formula  space group  system  theory  result  observed
NaPSe2  #166  -  DFT-PBEsol  volume 21.1 Å³/atom  -
Al2O6SnSr  #148  -  HLE17  theoretical band gap 4.83 eV  -
TlTeS  P1  -  DFT-PBEsol  theoretical band gap 0.39 eV  -
RuSn2  #140  -  BEEF-vdW  volume 20.3 Å³/atom  volume = 19.37 Å³/atom (diffraction)
HfSi3C4  Amm2  -  DFT (r2SCAN)  lowest optical phonon at the zone centre (negative if imaginary) 140.7 cm⁻¹  -
Al4Co5Si  #123  -  DFT-PBEsol  formation energy -0.62 eV/atom  -
HfAlC2  P4/mmm  -2.4% uniaxial strain along [001]  DFT-PBEsol  volume 11.1 Å³/atom  -
Al2SSe3Zn  #8  -  DFT-PBEsol  formation energy -0.84 eV/atom  -